| compound | symmetry | system | experiment | theory | calculated energy gap [eV] |
|---|---|---|---|---|---|
| InTe (indium(II) telluride) | P63/mmc | - | InTe (P63/mmc): band gap 1.8 eV (film, 2 layers, scanning tunnelling spectroscopy) | r2SCAN+D3(BJ) | 0.7 |
| YF3 (yttrium(III) fluoride) | Pm-3m | starting from the Pm-3m structure | - | GW (G₀W₀@PBE) | 10.8 |